* Pd8Ge2Si [C2/m, No. 12]: r²SCAN room-temperature resistivity 18.9 micro-ohm cm
* Ba2CaGe2N2 [P2_1/m, No. 11]: r²SCAN room-temperature resistivity 52.0 micro-ohm cm
* Ca4Cu [C2/m]: r²SCAN room-temperature resistivity 21.9 micro-ohm cm
* LuMg2 [Fd-3m, No. 227]: r²SCAN room-temperature resistivity 18.2 micro-ohm cm
* Ho3Ni6Al2 [Im-3m, No. 229]: r²SCAN room-temperature resistivity 60.6 micro-ohm cm
* Hf3ZnO [Cmcm, No. 63]: r²SCAN room-temperature resistivity 45.9 micro-ohm cm
* SbAs2Se6 [C2/c, No. 15]: r²SCAN room-temperature resistivity 247.0 micro-ohm cm
* Ti2AlC MAX phase [P63/mmc]: PBEsol room-temperature resistivity 11.2 micro-ohm cm [lab value: resistivity = 36 μΩ cm (295 K)]
* CsAu2In2 [I4/mmm, No. 139]: r²SCAN room-temperature resistivity 41.4 micro-ohm cm
* TmIr2P2 [P4/nmm, No. 129]: r²SCAN room-temperature resistivity 42.1 micro-ohm cm
* DyAl2 [Fd-3m, No. 227]: r²SCAN room-temperature resistivity 38.6 micro-ohm cm
* ErNi2Ge2 [I4/mmm, No. 139]: r²SCAN room-temperature resistivity 22.8 micro-ohm cm